First-principles data

Measurements on unstrained CeB6 (CaB6 type, Pm-3m) find an ordered moment of 0.7 μB (for Ce, 1.3 K). Within LDA, cubic CeB₆ (cerium hexaboride) (Pm3̄m) (uniaxial strain ε = +0.5% along [111]) is found to have a largest single-site spin moment (m_max) of 0.582 Bohr magnetons.
orthorhombic Pt₂FeGe₂ (Cmcm) was studied in PBE, where its largest single-site spin moment (m_max) equals 2.570 Bohr magnetons.
Within r2SCAN, orthorhombic NiNaKF₄ (Fmm2) ((001) biaxial strain, ε = -1.5%) is found to have a largest single-site spin moment (m_max) of 1.695 Bohr magnetons, a strain energy per atom of 3.290 meV per atom and an average of the two in-plane principal stresses (tension taken as positive) of -2.259 GPa.
Within PBEsol, rhombohedral LaSb₂FeO₆ (R3) (under an applied pressure of 7.5 GPa) is found to have a largest single-site spin moment (m_max) of 3.872 Bohr magnetons.
Within HSE06, orthorhombic V₂HfBaO₇ (Imma) is found to have a largest single-site spin moment (m_max) of 1.217 Bohr magnetons.
monoclinic Cd₃Mn₃O₈ (C2/m) (uniaxial strain ε = +1.5% along [010]) was studied in LDA, where its largest single-site spin moment (m_max) equals 3.832 Bohr magnetons.
orthorhombic CrNbO₄ (chromium niobate) (Cmmm) (ferromagnetic (001) sheets with alternating magnetization) was studied in PBEsol+U, where its largest single-site spin moment (m_max) equals 2.916 Bohr magnetons.
In the lab, unstrained LiCuVO4 (orthorhombically distorted inverse spinel, Imma) shows an ordered moment of 0.31 μB (single crystal, for Cu, elastic neutron diffraction). distorted inverse spinel lithium copper vanadate ((010) biaxial strain, ε = -4.5%) was studied in PBE, where its largest single-site spin moment (m_max) equals 0.591 Bohr magnetons.
Experimentally, unstrained NiCl2 (CdCl2 type, R-3m) has an ordered moment of 2.11 μB (for Ni). Within r2SCAN+rVV10, CdCl2-type nickel chloride (R3̄m) ((0001) biaxial strain, ε = +2%) is found to have a largest single-site spin moment (m_max) of 1.573 Bohr magnetons, a strain energy per atom of 5.487 meV per atom and an average of the two in-plane principal stresses (tension taken as positive) of 2.462 GPa.
Experiment gives unstrained MnPS1.5Se1.5 (alloy, layered rhombohedral, MnPSe3 type, R-3) an ordered moment of 4.37 μB (for Mn, 15 K, neutron magnetic PDF). Within LDA, monoclinic Mn₂P₂S₃Se₃ (Cm) ((001) biaxial strain, ε = -1.5%) is found to have a largest single-site spin moment (m_max) of 4.388 Bohr magnetons, a strain energy per atom of 3.903 meV per atom and an average of the two in-plane principal stresses (tension taken as positive) of -2.107 GPa.
tetragonal SnCuO₂ (I4mm) was studied in LDA (remark: doubtful), where its largest single-site spin moment (m_max) equals 0.000 Bohr magnetons.
Within PBE+U, orthorhombic MgMn₂O₄ (magnesium manganite) (Fddd) is found to have a largest single-site spin moment (m_max) of 3.840 Bohr magnetons.
Within PBE+U, monoclinic Cs₄SbFeO₅ (Cm) is found to have a largest single-site spin moment (m_max) of 4.090 Bohr magnetons.
Experimentally, unstrained SrMnO3 (cubic perovskite, Pm-3m) has an ordered moment of 2.6 μB (for Mn). cubic perovskite strontium manganite (using the SrVO₃ cell parameters) was studied in LDA, where its largest single-site spin moment (m_max) equals 2.464 Bohr magnetons.
CaMgMn2Bi4 (Pmm2) was studied in PBEsol, where its largest single-site spin moment (m_max) equals 3.412 Bohr magnetons.
cubic MoAgO₃ (Pm3̄m) (using the AgNbO₃ cell parameters) was studied in r2SCAN, where its largest single-site spin moment (m_max) equals 0.308 Bohr magnetons.
Within r2SCAN, orthorhombic CrNa₂O₃ (Fddd) is found to have a largest single-site spin moment (m_max) of 2.120 Bohr magnetons.
In the lab, MnS (α, Fm-3m) shows an ordered moment of 5 μB (for Mn, 4.2 K). MnS (R-3m) was studied in LDA, where its largest single-site spin moment (m_max) equals 4.370 Bohr magnetons.
Within PBEsol, orthorhombic Ag₂NiPd (Pmmm) is found to have a largest single-site spin moment (m_max) of 0.423 Bohr magnetons.
Ca4V2O9 (P63/m) was studied in r2SCAN, where its largest single-site spin moment (m_max) equals 0.000 Bohr magnetons.
Within rSCAN, rhombohedral MnCdSe₂ (R3m) (remark: not the ground state) is found to have a largest single-site spin moment (m_max) of 4.354 Bohr magnetons.
tetragonal SnMnAg₂S₄ (I4̄2m) ((001) biaxial strain, ε = +2%) was studied in LDA, where its largest single-site spin moment (m_max) equals 3.917 Bohr magnetons.
monoclinic Cr₃MnCa₂O₉ (P2₁/m) was studied in PBE+U, where its largest single-site spin moment (m_max) equals 4.120 Bohr magnetons.
cubic MnRbH₃ (Pm3̄m) was studied in r2SCAN, where its largest single-site spin moment (m_max) equals 4.312 Bohr magnetons.